Task: estimate the DFT-LDA result for Al2 La1 O6 Sc1 (space group #123) (+2.25% shear, axes [100] and [001]).
Answer: electron band mass 0.64 mₑ

Q: What does HISS give for Ag2 F6 U1 (space group #189)?
A: The maximum site-projected spin moment is 1.702 Bohr magnetons.

Q: What does DFT (PBEsol) give for Au2 Cr1 Ni1 (space group #119) (-3.6% uniaxial deformation along [110])?
A: The net magnetization is 0.00 μB per atom.

Q: What does r2SCAN+rVV10 give for ordered Ba0.5Sr0.5Co2C2 (space group #97) (at the lattice parameters of SrCaCo4C4)?
A: The density of states N(E) averaged over approximately E_F ± 0.2 eV is 0.527 states/eV per atom.

Q: What does HSE06+D3 give for C4H10Cl2N10Zn (space group C2/c) (+1.2% biaxial strain in the (001) plane)?
A: The volume is 11.2 Å3/atom.
In the lab, unstrained C4H10Cl2N10Zn (C2/c) shows a volume of 11.06 Å³/atom (120 K, diffraction).

Q: What does vdW-DF3-opt2 give for C6H14N2Te10 (space group P-1)?
A: The electron band mass is 0.52 mₑ.

Task: estimate the OFR2 result for cadmium silicon diphosphide chalcopyrite ((001)-plane biaxial strain: -0.75%).
Answer: reciprocal of the direction-averaged inverse hole effective mass 0.292 mₑ, E_strain 0.838 meV per atom and mean in-plane stress σ_∥ (positive = tensile) -0.783 GPa
As measured, unstrained CdSiP2 (chalcopyrite, I-42d) has a hole mass of 0.7 m_e.

Q: What does r2SCAN meta-GGA give for hexagonal dipalladium silicide ((11-20)-plane biaxial strain: -3%)?
A: The density of states N(E) averaged over approximately E_F ± 0.2 eV is 0.191 states/eV per atom, the E_strain is 12.45 meV per atom and the mean in-plane stress σ_∥ (positive = tensile) is -4.735 GPa.

Q: What does OFR2 give for Ag1 Al1 Co2 Cu4 (space group #25)?
A: The net magnetization is 0.26 μB per atom.

Task: estimate the DFT (PBEsol) result for Cl6 In1 Na2 Sc1 (space group #146) (+0.75% uniaxial deformation along [1-100]).
Answer: lattice parameter a 7.119 angstrom, unit-cell edge length c 36.35 angstrom, crystal density 2.627 g/cc, avg. NN distance r_NN 2.597 angstrom, minimum first-shell coordination distance d_min of Na 2.709 angstrom and distance from sodium to the furthest atom in its first coordination sphere 2.954 angstrom

Q: What does HSE06 hybrid DFT give for PbO2 (plumbic oxide) (space group #141) ((100)-plane biaxial strain: +2%)?
A: The volume is 16.1 Å3/atom.
Experimentally, unstrained PbO2 (P42/mnm) has a volume of 13.88 Å³/atom (diffraction).

Task: estimate the r2SCAN meta-GGA result for Sn2Re2Se5Te3 (space group P3m1) (at 6 GPa) (remark: doubtful: the average over energy may be far from the value at the Fermi level itself, and can even change the other way).
Answer: density of states N(E) averaged over approximately E_F ± 0.4 eV 0.539 states/eV per atom